InBr (Fm-3m) by optB86b-vdW -> volume 36 Å³ per atom [experiment: InBr (Cmcm): volume 32.67 Å³/atom (diffraction)]
Sr5Au2O8 (I4/mmm) by DFT-HSE06 -> calculated least direct gap 2.98 eV